DFT results

Calculations on a Ga atom (bonded to 4 O at 1.81 to 1.92 Å) in amorphous InGaZnO4 (defect-free, quenched sample 2) with HSE06 on r2SCAN geometries (remark: such values missed their lab check; a learned potential made the glass) yield a quadrupole coupling C_Q of ⁷¹Ga of -17.2 MHz.
Calculations on F⁺ fragment ion production via e⁻ + CrF4 → CrF3 + F⁺ + 2e⁻ in the gas phase with PBE0-D3(BJ)//ωB97X-D3(BJ) (remark: not checked against measurements) yield a thermochemical threshold energy at 0 K of 21.10 eV.
With HSE06 + Boltzmann transport with a constant mean free path, we obtain for MoNi3 [Pmmn] (r²SCAN geometry, a < c < b setting) (remark: the same calculation in r2SCAN missed its lab check; so anisotropic that a polycrystal's value can lie far from the mean) an apparent carrier density from the size of the mean Hall coefficient at 295 K of 12.4 ×10²² cm⁻³ and a Hall mobility at 295 K per nm of mean free path of 0.483 cm²/(V s).
Calculations on InGaZnO4 (R3m) with Hf on 25% of the Ga sites (3.1×10²¹ cm⁻³) (crystal with Ga and Zn in separate layers, periodic array of neutral dopants, at the undoped r2SCAN lattice, no spin-orbit coupling) with r2SCAN (remark: not checked against measurements) yield a Fermi level above the conduction band edge (undoped host with as many electrons in rigid bands) of 1.979 eV and a density of states at the Fermi level (undoped host with as many electrons in rigid bands) of 3.4e+21 per eV per cm³.
Calculations on hexagonal wurtzite GaN ((0001) film, equibiaxial strain -2% (tensile positive)) with LDA (remark: the same calculation in r2SCAN+rVV10 missed its lab check) yield an optical permittivity perpendicular to c of 5.49 and an optical permittivity along c of 5.84.
With PBEsol, we obtain for LaNiC2 (lanthanum nickel dicarbide) [Amm2] (lattice parameters a < b < c) a lattice constant a of 3.951 Å, a lattice constant b of 4.524 Å and a lattice constant c of 6.035 Å. Measurements on it find a = 3.96, b = 4.564, c = 6.203 Å (orthorhombic Amm2, powder XRD, on the paper's own axes).
With rev-vdW-DF2, we obtain for an ordered monolayer of the alkyne C14H26 (R-C≡CH → RCC* + ½ H2, R = dodecyl) on bare TiN(100) (3.74 molecules per nm², 1 per cell) (remark: this kind of calculation missed its lab check) a monolayer thickness (from the uncoated surface's top atom to the molecules', not counting H) of 13.2 Å.
With r2SCAN, we obtain for AlN (aluminium nitride) [P63mc] (WZ, [10-11] tension, other σij = 0) a lowest phonon frequency (over a small supercell's wavevectors without the translations, negative if imaginary, at 17.5% tensile strain) of 3.35 THz.
Calculations on the reaction O-[C2H5]* + MoCl5 → O-MoCl4* + [C2H5]Cl at a full inhibitor layer of iodoethane (bound by EtI + H* → C2H5* + HI; 4.5 per nm²) on amorphous Al2O3 surface with an OH density of 7.2 nm⁻² (1.11 nm² surface unit cell, gas-phase pressure of 10 Pa) with transition-state theory on rev-vdW-DF2//r2SCAN+rVV10 (remark: not checked against measurements; from a constrained structure, not a true saddle; one patch of a glass that a learned potential made; the slab has a lower form; with estimated vibrations) yield a log10 of the rate constant of the reaction from the adsorbed state in s⁻¹ (400 °C) of -8.3.
Calculations on one impact of a neutral 4 eV Xe atom on bare Pt(111) (incident at 45° from the normal, on a line that passes 0.92 Å from Pt at the top and 1.05 Å from Pt at the top, slab at 0 K) with r2SCAN molecular dynamics (remark: not checked against measurements; one trajectory, not a mean) yield a number of the slab's bonds left broken of 0.00.
Calculations on pyrite-type RhSe2 [Pa-3] (r2SCAN structure) with LAK yield a mean Fermi velocity of 4.02 ×10⁵ m/s.
With HSE06 on r2SCAN geometries, we obtain for an O atom (bonded to 2 In and 2 Zn; to 2 In and 1 Zn without the defect; 3.32 Å from the defect) at an O vacancy (charge +2; the missing O was bonded to 1 In and 3 Zn; nearest metals Zn at 1.8 Å, Zn at 2.4 Å, Zn at 2.5 Å, Zn at 2.9 Å and In at 3.2 Å) in amorphous phase of In-Ga-Zn-O with 5:1:6 cation stoichiometry (remark: such values missed their lab check; a learned potential made the glass) a quadrupole coupling C_Q of ¹⁷O of -2.15 MHz.
With r2SCAN, we obtain for an O atom (bonded to 4 In; 2.94 Å from the defect) at interstitial H (charge -1; as a hydroxyl; nearest metals In at 2.6 Å, In at 2.7 Å, In at 2.8 Å, In at 2.9 Å and In at 2.9 Å) in amorphous In-Zn oxide (In:Zn = 5:1) (remark: such values missed their lab check; a learned potential made the glass; it may ionize in a larger cell; metals trap two of the electrons, and in HSE06 such forms are almost never as stable as charge +1; includes a lasting rearrangement of the glass) a quadrupole coupling C_Q of ¹⁷O of 2.13 MHz and a field-gradient asymmetry η of 0.52.
Calculations on an O atom (bonded to 1 Ga and 3 Zn; 3.93 Å from the defect) at an O vacancy holding two H (charge +2; as one H on metal and a hydroxyl; the missing O was bonded to 2 In and 2 Ga; nearest metals Ga at 1.8 Å, Ga at 2.2 Å, In at 2.4 Å, In at 2.5 Å and Zn at 3.5 Å) in amorphous In-Ga-Zn oxide (In:Ga:Zn = 4:2:3) with HSE06 on r2SCAN geometries (remark: such values missed their lab check; a learned potential made the glass) yield a quadrupole coupling C_Q of ¹⁷O of 4.43 MHz.
With PBEsol, we obtain for manganese at the coincidence-lattice interface between Cu(111) and the Al-terminated (0001) face of wurtzite-structure AlN (one solute atom per 0.72 nm², with AlN strained -2.2% and -2.2% to fit a 13:9 surface-cell match at 13.9° rotation) (remark: not checked against measurements; an idealized interface, with no sites tried inside the AlN) a segregation energy from a substitutional site in bulk Cu (negative if bound) (most stable site) of -0.06 eV.
With r2SCAN, we obtain for self-trapped holes (a peroxide at charge +2) in amorphous In-Ga oxide (In:Ga = 1:2) (charge +2, as a peroxide ion, with O bonded to In at 2.14 Å, In at 2.26 Å, and O bonded to Ga at 1.94 Å, Ga at 2.09 Å) (remark: a learned potential made the glass) a O-O bond length of 1.477 Å, a highest harmonic wavenumber of the defect's atoms, with the host held of 881 cm-1 and a mean Bader charge of that O of -0.70 e.
Calculations on the reaction Si3H8(g) → SiH(SiH3)2* + H* (dissociative adsorption) at neighbouring atoms of two dimers in one row (bare Si and bare Si) on H/Si(001)-(2×1), H-covered everywhere but the reaction site (2.36 nm² simulation cell) with RPBE//r2SCAN+rVV10 (remark: r2SCAN+rVV10 missed its lab check on barriers; the saddle may be that of another motion) yield an activation barrier (from the adsorbed state) of -0.06 eV, a transition-state energy (relative to the separated reactants) of 0.17 eV, a reverse barrier of 2.11 eV and an overall barrier (largest rise from any state to a later one) of 0.22 eV.
With ωB97M-V/SMD//B3LYP-D4, we obtain for the aqueous cleavage of the Hf-O bond of Hf(OH)3-OZr(OH)3 (a cluster model of doped or mixed HfO2) by HCl (3 more waters included explicitly, 1 mol dm⁻³ etchant with its components already associated, metal first takes up the new ligand) (remark: this method missed its lab check; includes the metal's uptake of water; the metal may hold too few waters; forms with a further bridge, which can be much lower, were left out) an electronic energy of the reactant complex relative to the separated reactants of -183.3 kJ/mol, an electronic energy of the first transition state relative to the separated reactants (Hf-Cl forms) of -152.1 kJ/mol, an electronic energy of the intermediate relative to the separated reactants (with the bond whole and a new group other than water on the metal) of -201.4 kJ/mol, an electronic energy of the second transition state relative to the separated reactants (Hf-O breaks) of -122.2 kJ/mol and an electronic energy of the product complex relative to the separated reactants of -161.0 kJ/mol.
Calculations on gaseous W(CO)5(NH3) (name: amminepentacarbonyltungsten) with binary-encounter-Bethe (BEB) theory on Hartree-Fock orbitals with an ωB97M-V threshold (remark: not checked against measurements; its ionization threshold is unsure; Hartree-Fock's electronic state may differ from DFT's) yield a peak total electron-impact ionization cross section of 21.9 Å² and an electron energy at the peak of the ionization cross section of 85 eV.
Calculations on the NH2 adsorption complex on clean Mo(110) (molecularly adsorbed at 0.89 per nm²) with RPBE (remark: the same calculation in r2SCAN+rVV10 missed its lab check) yield an adsorption energy (negative if bound) of -3.24 eV.
With LAK on r2SCAN geometries, we obtain for an O atom (bonded to 4 In; 3.42 Å from the defect) at an O vacancy (charge 0; the missing O was bonded to 2 In and 1 Ga; nearest metals In at 1.7 Å, In at 1.7 Å, Ga at 2.6 Å, Ga at 3.1 Å and Ga at 3.3 Å) in amorphous In-Ga oxide (In:Ga = 2:1) (remark: such values missed their lab check; a learned potential made the glass; it may ionize in a larger cell) a quadrupole coupling C_Q of ¹⁷O of -1.22 MHz.
With one-shot HSE06 on r2SCAN+rVV10 orbitals and geometries, we obtain for a freestanding (100)-oriented Hf0.5Zr0.5O2 thin film 6 cation layers thick, cut from the ferroelectric orthorhombic Pca2_1 phase (polar axis c, Hf and Zr in alternate planes, 1×2 cell, bare, doped with 2 Y for Hf and 1 O vacancy per 51 Å² cell, dopants in the second cation layer at the face with the lower vacuum level before doping) (remark: the same calculation in r2SCAN+rVV10 missed its lab check; the doped film is only metastable; the doped film is only metastable with the dopants in the middle) a segregation energy from the film's middle (negative if favorable) of -0.042 eV per Y.
With r2SCAN+rVV10, we obtain for the etch step *NbF4 + *F → NbF5(g) (the Nb is an adatom, and takes F from the terrace) on Nb(110) with 7.3 F per nm² on its terrace (1.23 nm² cell) a Nb-F distance at the transition state (a bond that the reaction forms) of 2.81 Å, a Nb-F distance at the transition state (a bond that the reaction breaks, shortest of 3) of 2.07 Å, a Nb-F distance at the transition state (a bond that the reaction breaks, longest of 3) of 3.38 Å and a lower bound on the transition state's imaginary frequency of 75 cm-1.
With r2SCAN + T-matrix and Boltzmann transport, we obtain for Be_C in zinc-blende carborundum (charge state +4, Be relaxed off-center, resembling an interstitial–vacancy pair, free-carrier scattering neglected) (remark: this method missed its lab check on dopants that give free carriers; the defect's scattering is probably a little low; may not be converged in the phonon mesh) a lattice thermal conductivity at 300 K (1e17 defects/cm³) of 503 W/(m K), a lattice thermal conductivity at 300 K (1e18 defects/cm³) of 490 W/(m K), a lattice thermal conductivity at 300 K (1e19 defects/cm³) of 405 W/(m K), a lattice thermal conductivity at 300 K (1e20 defects/cm³) of 231 W/(m K) and a lattice thermal conductivity at 300 K (1e21 defects/cm³) of 103 W/(m K).
With rev-vdW-DF2, we obtain for the decomposition of chemisorbed or physisorbed CH3NC to surface-bound CH2NC and H on Al/Co-terminated CoAl(110) a C-H distance in the transition state (breaking bond) of 1.70 Å, a magnitude of the transition state's imaginary frequency (rigid slab) of 781 cm-1, a net Bader charge on the adsorbate in the transition state of -1.08 e and a zero-point correction to the forward barrier of -0.20 eV.
Calculations on gaseous SeH(NEtMe) (name: (ethylmethylamido)hydridoselenium) with CCSD(T)//ωB97X-D3(BJ) (remark: not checked against measurements) yield a vertical ionization energy of 8.93 eV, an adiabatic electron affinity (the anion is in loosely held pieces) of 0.46 eV and an anion vertical detachment energy (the anion is in loosely held pieces) of 2.54 eV.
Calculations on a full inhibitor layer of trimethoxy(propyl)silane (bound by Si(nPr)(OMe)3 → SiC5H13O2* + CH2O* + ½ H2) on bare tungsten(110) (grafting density 2.0 molecules/nm², 1.48 nm² simulation cell) with r2SCAN+rVV10 yield a work function of 2.89 eV.
With HSE06, we obtain for F_i in zinc-blende SiGe (an ordered alloy, charge 0, spin 1/2, about Cs symmetry, nucleus: F with 1 Si at 1.64 Å, part of the defect, 2.2 Å from the atom with the most spin) (remark: this charge is never the stable one; in a test radical the isotropic part was over 25% off the all-electron value) an isotropic ¹⁹F hyperfine coupling a of 457 MHz and an axial ¹⁹F hyperfine coupling b (A∥ = a + 2b) of 16.1 MHz.
With r2SCAN+rVV10, we obtain for SiMe2Cl2 adsorbed on bare Ru(0001) (coverage 0.99 per nm², reacted: split into SiC2H6Cl (on Ru) and Cl (on Ru), 1 Si-Cl bond opened) (remark: this method missed its lab check; other products may be lower) a reactive adsorption energy from the gas (negative if exothermic) of -2.76 eV.
With LAK on r2SCAN geometries, we obtain for an O atom (bonded to 3 Ga at 1.79 to 1.94 Å) in a-Ga2O3 (sample 1, generated by quenching, no defect introduced) (remark: such values missed their lab check; a learned potential made the glass) a quadrupole coupling C_Q of ¹⁷O of 4.60 MHz.
Calculations on the reactant complex of the gas-phase ligand exchange Al(CH3)2Cl + SiH2Cl2 → AlH(CH3)Cl + SiHCl2CH3 (singlet) with ωB97X-D3(BJ) yield a Si-C distance (bond that the reaction forms) of 4.14 Å and a Si-C Mayer bond order (bond that the reaction forms) of 0.00.
Calculations on gaseous PdBr (name: palladium monobromide) with ωB97X-D3(BJ) yield a Hirshfeld charge on the Pd atom of 0.46 e, a Hirshfeld charge on the Br atom of -0.46 e, a Hirshfeld spin population on the Pd atom of 0.85 and a Hirshfeld spin population on the Br atom of 0.15.